Calculated properties

Compound  Symmetry  Case  Functional  Remark  Result  experiment
CdBr2  -  neutral Br vacancy in a sheet, Br-rich environment, 36 atoms per supercell  PET-OMat-S (machine-learned potential)  -  formation energy E_f 2.18 eV  -
TiNiCuZn  P4mm, #99  -  PBE  -  mean atomic volume 13.5 Å3/atom  -
ordered Sc0.75In0.25N  Fmmm, #69  neutral N vacancy (site 1 of 3), 32-atom simulation cell, with respect to the elemental phases  AM05  doubtful: it includes the strain energy of another functional's geometry  formation energy E_f 2.50 eV  -
NbSi3C4  P3m1, #156  neutral Si vacancy (site 1 of 3), 32-atom simulation cell, with respect to the elemental phases  r²SCAN  -  formation energy E_f 6.74 eV  -
Fe2AsI  P-6m2, #187  -  PBEsol  without LO-TO splitting  top zone-centre optical mode 311 cm-1  -
L11 NiCu  R-3m  (10-10) surface, 4.9 Å film  PBEsol  doubtful: it includes the strain energy of another functional's geometry  surface energy per unit area 2.75 J m⁻²  -
Ba2YNbO6  Fm-3m, #225  (110) facet, 6.0 Å slab  PBEsol  -  ionization energy 5.03 eV  -
ordered In0.5Al0.5P0.75As0.25  P1, #1  neutral Al vacancy (next to 4 P), +0.5% biaxial epitaxial strain on (001) (ordered-phase indexing), 32-atom simulation cell  PBEsol  -  computed maximum bandgap in the neighbourhood of the Fermi energy 1.286 eV  -
GaAl5P6  C222, #21  neutral Al antisite on the P site (next to 3 Al and 1 Ga), periodic cell with 24 atoms  PW91  doubtful: the moment doesn't fit the electron count, so bands are partly filled on this k-mesh  total magnetic moment per cell 0.580 μ_B; maximum atom-resolved spin moment 0.062 μ_B  -
RhCoAs  Pnma, #62  -  PBE  -  magnetic moment 0.12 Bohr magnetons per atom  -
AgCuAl2  P2/m, #10  neutral Ag vacancy, 32-atom simulation cell, with respect to the elemental phases  PBE  -  formation energy E_f 0.61 eV  -
Nb2CSb MAX phase  P6_3/mmc, #194  (11-20) facet, 6.6 Å slab  r²SCAN  -  computed band gap 0.00 eV  -
NaLi2Sb  P63mc  -  r²SCAN  -  max. Γ phonon freq. (computed cell) 350.1 cm-1  -
monoclinic LaTaO4  -  (001) facet, 3.8 Å slab  LDA  -  electron affinity χ 1.93 eV  -
Ba2Ag2PBi  P-6m2  (11-20) surface, 7.1 Å film  PBEsol  -  surface energy per unit area 0.72 J m⁻²  -
hexagonal close-packed Ru  -  (10-10) facet, 11.7 Å slab  PBEsol  -  electronic DOS in a window of about ±0.2 eV centered on the Fermi energy 1.124 states/eV per atom  -
MgZn5O6  P31m, #157  (10-10) facet, 9.7 Å slab  PBEsol  -  computed direct gap E_g,dir 1.587 eV  -
ordered Hf0.5Zr0.5N  I4_1/amd, #141  (001) facet, 9.0 Å slab  PET-OMat-S (machine-learned potential)  -  surface energy per unit area 1.15 J m⁻²  -
CsCuO  Cmcm  (100) surface, 5.9 Å film  PBEsol  -  surface energy per unit area 0.18 J m⁻²  -
AgCuS  Pnma, #62  -  PET-OMAD-S (machine-learned potential)  -  mean atomic volume 16.8 Å3/atom  AgCuS (Pmc21): volume 17.58 Å³/atom (13 K, diffraction)
Zr2VN3  P-3m1, #164  -  LDA  doubtful  electronic DOS in a window of about ±0.2 eV centered on the Fermi energy 0.511 states/eV per atom  -
PtPdGeSi  P2_1/m, #11  -  PBE  -  a 5.749 Å; cell parameter along the b axis 3.600 Å; unit-cell parameter c 6.193 Å  -
rutile TiO2  P42/mnm  (100) surface, 11.5 Å film  HSE06  -  computed band gap 3.66 eV  bulk TiO2 (rutile, P42/mnm): band gap 3.0 eV (direct)
SnSi5Ge6  Pmm2, #25  -  PBEsol  -  a 3.992 Å; cell parameter along the b axis 12.00 Å; unit-cell parameter c 5.627 Å  -
ordered ZrGe0.5Si0.5O4  Pm, #6  -  PBE  -  mean atomic volume 11.0 Å3/atom  -
ordered Hf0.5Zr0.5O2  I-4m2, #119  neutral native O interstitial, periodic cell with 30 atoms  optB88-vdW  -  computed maximum bandgap in the neighbourhood of the Fermi energy 4.308 eV; computed highest occupied to lowest unoccupied eigenvalue gap 4.308 eV  -
SnGe  P3m1  As substituting for Ge (site 2 of 3), 1 in 12  r²SCAN  doubtful: it includes the strain energy of another functional's geometry  substitutional energy 0.17 eV  -
Nb4C2PS  P-6m2, #187  B dopant on a C site, (0001)-oriented, in-plane biaxial strain of +2.4%, 1 of 8 sites doped  MACE-MPA-0 (machine-learned potential)  -  substitutional energy -0.50 eV  -
SrPbZr2O6  P4mm, #99  -  PBE  -  mean atomic volume 14.8 Å3/atom  -
ordered Sc0.5Al0.5N  P3m1, #156  neutral Sc vacancy, 36-atom simulation cell, with respect to the elemental phases  PET-OMat-S (machine-learned potential)  -  formation energy E_f 9.71 eV  -
NiAs-type NiTe  P63/mmc  neutral Ni vacancy, 32-atom cell, Ni-rich  PBEsol  -  formation energy E_f 0.09 eV  -
Mg2BeZn2S5  R3m, #160  Cl dopant on a S site (next to 1 Be and 3 Zn), 1 out of 20  r²SCAN  doubtful  total magnetic moment per cell 0.263 μ_B; maximum atom-resolved spin moment 0.015 μ_B  -